Simulation summary

- rhombohedral niobium vanadium sulfide (NbV2S6) (R-3): rVV10 volume per atom 18.6 A^3/atom
- tetragonal Hf-Ta-Ag compound HfTaAg (P4/nmm): SCAN volume per atom 18.3 A^3/atom
- Ca2SeH2 (I4/mmm): DFT (LDA) volume per atom 15.7 A^3/atom
- vanadium dioxide(R), +1% strain applied along the [110] axis: DFT-r2SCAN volume per atom 9.8 A^3/atom [experiment: unstrained VO2 (P42/mnm): volume = 9.77 Å³/atom (diffraction)]
- ZrZnSn (P63/mmc): DFT-PBEsol volume per atom 19.1 A^3/atom
- Na2TlInBr4 (P2/m), -3% uniaxial strain along [100]: DFT-HSE06 volume per atom 31.9 A^3/atom
- hexagonal alumina (P6_3/mmc), at 8 GPa: DFT-PBEsol volume per atom 8.8 A^3/atom [experiment: Al2O3 (R-3c) at ambient pressure: volume = 8.48 Å³/atom (diffraction)]
- Li2SnBr6 (R-3), at 4 GPa: SevenNet-0+D3(BJ) (machine-learned potential) volume per atom 22.4 A^3/atom
- NaCuHgGeSSe3 (P1): PBEsol0 volume per atom 24.1 A^3/atom
- La3Al (I4/mmm): AM05 volume per atom 28.9 A^3/atom
- rhombohedral lutetium indium selenide (LuInSe2) (R3m), -0.5% equibiaxial strain in (0001): DFT-HSE06 volume per atom 27.7 A^3/atom
- tetragonal Zr-Ag-Ga compound ZrAgGa2 (P4/mmm), at 1.5 GPa: PET-OMAD-S (machine-learned potential) volume per atom 16.9 A^3/atom
- orthorhombic Rb4HICl2 (Cmmm): DFT-PBEsol volume per atom 35.9 A^3/atom
- rhombohedral gallium oxide (R3m), -1% equibiaxial strain in (0001): optB88-vdW volume per atom 10.6 A^3/atom [experiment: unstrained Ga2O3 (C2/m): volume = 10.44 Å³/atom (273 K, diffraction)]
- cubic barium zirconium tin oxide (Ba2ZrSnO6) (Fm-3m): BEEF-vdW volume per atom 14.9 A^3/atom
- cubic barium gallium tantalum oxide (Ba2GaTaO6) (Fm-3m): mBEEF volume per atom 13.2 A^3/atom
- V3Cu2 (I4/mmm), at 6 GPa: DFT-r2SCAN volume per atom 12.2 A^3/atom
- tetragonal Al2SiTe (I-42d): DFT (LDA) volume per atom 25.6 A^3/atom
- rhombohedral scandium gold sulfide (ScAuS2) (R3m): DFT-PBEsol volume per atom 19.8 A^3/atom
- monoclinic calcium cadmium gallium nitride (CaCd2Ga2N4) (Cm): DFT-PBEsol volume per atom 13.7 A^3/atom
- triclinic indium aluminum gallium telluride (In2AlGaTe6) (P1): DFT-PBEsol volume per atom 32.9 A^3/atom
- orthorhombic Rh-Pb compound Rh5Pb3 (Cmmm): DFT-PBEsol volume per atom 16.8 A^3/atom
- Cu2HgZrSe2Te2 (Fmm2): r2SCAN+D3(BJ) volume per atom 26.8 A^3/atom
- WTaAl2 (Cmmm): SCAN volume per atom 15.6 A^3/atom